Calculated properties

Task: estimate the DFT-LDA result for ScSbSe3 (P2_1/m) ((001) biaxial strain, ε_∥ = +1.6%, ε_⊥ = 0).
Answer: theoretical direct band gap 0.883 eV

Task: estimate the RPA@PBEsol result for TiCu2Al intermetallic (P4/mmm) (remark: doubtful: it includes the strain energy of another functional's geometry).
Answer: ΔH_f -0.20 eV per atom

Q: What does DFT (PBEsol) give for CdK2GeO4 (I-4)?
A: The ΔH_f is -1.65 eV per atom.

Q: What does r2SCAN+D4 give for O (P42/mnm) (at 8 GPa)?
A: The maximum local spin moment is 0.829 Bohr magnetons and the median optical transition energy is 15.40 eV.

Q: What does DFT (PBEsol) give for Ba2CaRuSe6 (I4/m) (+2.4% biaxial strain in the (001) plane, other dimensions held)?
A: The near-Fermi-level density of states (DOS, window half-width ≈ 0.2 eV) is 0.768 states/eV per atom, the spin polarization ratio near the Fermi energy is -31.97 %, the maximum local spin moment is 0.637 Bohr magnetons, the strain energy is 12.19 meV/atom and the average in-plane normal stress (+ tensile, − compressive) is 2.764 GPa.

Task: estimate the DFT (PBEsol) result for Ba4SiF4 (C2/m).
Answer: near-Fermi-level density of states (DOS, window half-width ≈ 0.2 eV) 0.298 states/eV per atom

Q: What does WC give for RbSbV2O6 (I-42m) (at 9 GPa)?
A: The near-Fermi-level density of states (DOS, window half-width ≈ 0.2 eV) is 0.413 states/eV per atom, the maximum local spin moment is 0.007 Bohr magnetons and the spin polarization ratio near the Fermi energy is 55.14 %.

Task: estimate the AM05 result for Ru5Co2 intermetallic (C2/m) (↑↑ spin arrangement).
Answer: V/N 12.6 Å3/atom

Q: What does DFT (PBEsol) give for GaLiGeSe4 (I-4)?
A: The elastic tensor component C33 is 47.35 GPa, the elastic tensor component C44 is 26.96 GPa, the polycrystalline Poisson's ratio ν (Hill average) is 0.259, the longitudinal acoustic velocity (polycrystalline average) is 3.304 km s⁻¹, the polycrystalline shear wave velocity is 1.885 km s⁻¹ and the Debye temperature from elastic wave velocities is 215.6 K.

Task: estimate the optB88-vdW result for CTe2 (P4_2/mnm).
Answer: ΔH_f 1.12 eV per atom

Q: What does DFT (PBEsol) give for ordered Ba0.5Sr0.5Nb2O6 (P2/m) (+2.4% equibiaxial strain in (100))?
A: The V/N is 13.7 Å3/atom.

Q: What does PET-OMat-S (machine-learned potential) give for CrCs2ClBr5 (I4mm)?
A: The V/N is 35.9 Å3/atom.

Q: What does PET-OMat-S (machine-learned potential) give for LaCoAl6 intermetallic (P4/mmm)?
A: The V/N is 18.7 Å3/atom.

Task: estimate the r2SCAN+D3(BJ) result for 18R-SnSe2.
Answer: V/N 26.3 Å3/atom
As measured, SnSe2 (P-3m1) has a volume of 25.74 Å³/atom (diffraction).

Q: What does MACE-MPA-0 (machine-learned potential) give for CdPbSSe (Cm) (remark: without LO-TO splitting)?
A: The highest optical phonon frequency at Γ is 238 cm-1.

Task: estimate the HSE06 hybrid DFT result for AlHf2NbO8 (aluminum hafnium niobium oxide) (I-4m2) (-1.6% equibiaxial strain in (001)).
Answer: V/N 11.7 Å3/atom